DFT results

AlCo3Mn2 (#164), (0001)-oriented surface by r²SCAN → γ_surf 2.7 J m-2
RbYO2 (R-3m) by HSE06 → calculated smallest direct band-gap energy E_g,dir 5.34 eV
neodymium tantalate (#13) by HSE06 (remark: 4f levels left out) → calculated smallest direct band-gap energy E_g,dir 5.96 eV
Zn2VN3 (Cmc21) by r²SCAN (remark: without LO-TO splitting) → highest optical phonon frequency at Γ 835 cm-1
Mg3SbN (Pm-3m) by Boltzmann equation in the hybrid HSE06 → relative weight of the Wigner coherence term in κ_lat at 300 K (BTE with the HSE06 hybrid functional) 3.34 %, highest-to-lowest directional ratio of lattice thermal conductivity κ_l at 300 K obtained by solving the BTE with HSE06 1.00, lowest directional lattice thermal conductivity at 300 K from the Boltzmann transport equation with HSE06 8.85 W m⁻¹ K⁻¹, mean relative phonon linewidth at 300 K (BTE, HSE06) 1.44 %, orientation-averaged phonon thermal conductivity at 300 K calculated with the HSE06 hybrid functional 8.85 W m⁻¹ K⁻¹
ZrMg6O8 (#225) by Boltzmann equation in the hybrid HSE06 → relative weight of the Wigner coherence term in κ_lat at 600 K (BTE with the HSE06 hybrid functional) 21.57 %, highest-to-lowest directional ratio of lattice thermal conductivity κ_l at 600 K obtained by solving the BTE with HSE06 1.00, lowest directional lattice thermal conductivity at 600 K from the Boltzmann transport equation with HSE06 3.97 W m⁻¹ K⁻¹, mean relative phonon linewidth at 600 K (BTE, HSE06) 6.87 %, orientation-averaged phonon thermal conductivity at 600 K calculated with the HSE06 hybrid functional 3.97 W m⁻¹ K⁻¹
Ir4Mg3U (#123) by r²SCAN → inverse absorption coefficient α⁻¹ at 30.4 nm from time-dependent density functional theory 16.7 nm, inverse absorption coefficient α⁻¹ at 58.4 nm from time-dependent density functional theory 8.3 nm, 30.4 nm reflectivity calculated with time-dependent DFT 1.16 %, 58.4 nm reflectivity calculated with time-dependent DFT 10.4 %
CdAlSbTe (R3m) by HSE06 → atomic volume 32 Å^3/atom
C14 Co3Nb2Si by r2SCAN, from the optical spectrum → intraband plasma frequency 2.41 eV
Al2GaN3 (#8) by DD-RSH-CAM with spin-orbit coupling → calculated band gap E_g 5.4 eV [measured: Al2GaN3 (alloy, P63mc): band gap 4.87 eV (film, optical transmittance and reflectance)]
strontium hexagallate (#186), (10-11)-oriented surface by r²SCAN (remark: may be polar) → γ_surf 1.9 J m-2
SmZnSn (P63/mmc) by r²SCAN → shear modulus of elasticity 49 GPa, Young's modulus 120 GPa
TiScN2 (#12), (101)-oriented surface by r²SCAN → γ_surf 1.4 J m-2
α-LaI3O9 by r²SCAN (remark: without LO-TO splitting) → highest optical phonon frequency at Γ 832 cm-1 [measured: LaI3O9 (alpha, monoclinic, Cc): highest zone-centre phonon 828 cm⁻¹ (powder, nanostructure, FTIR transmission)]
InHg2CuS4 (#121), (110)-oriented surface by r²SCAN → γ_surf 0.4 J m-2
Nb2Ce5O12 (#12), (11-2)-oriented surface by r²SCAN → work function φ 3.1 eV